PbSb2O6-type SrSb2O6 (space group P-31m)
functional: MS2
volume: 14.6 Å^3/atom
experiment: volume 14.35 Å³/atom (294 K, diffraction)

tetragonal ordered Sc0.6Al0.4N (space group I4/mmm)
functional: MACE-MPA-0 (machine-learned potential)
volume: 10.5 Å^3/atom

cubic perovskite BaMoO3
functional: MACE-MPA-0 (machine-learned potential)
volume: 14.3 Å^3/atom

B1 calcium monosulfide
functional: PBE+D3
volume: 22.8 Å^3/atom
experiment: volume 23.03 Å³/atom (diffraction)

ZnPbS2 (space group R-3m)
functional: PET-OMat-S (machine-learned potential)
volume: 21.4 Å^3/atom

cubic thallium monochloride (space group F-43m)
functional: PBEsol
volume: 43.5 Å^3/atom
experiment: TlCl (Pm-3m): volume 29.68 Å³/atom (diffraction)

NiAs-type CrTe (space group P63/mmc)
functional: PBEsol
remark: not the ground state
volume: 20.6 Å^3/atom
experiment: volume 21.31 Å³/atom (diffraction)

vanadium aluminium carbide MAX phase (space group P6_3/mmc), uniaxial strain ε = +2% along [0001]
functional: PET-OMat-S (machine-learned potential)
volume: 12.1 Å^3/atom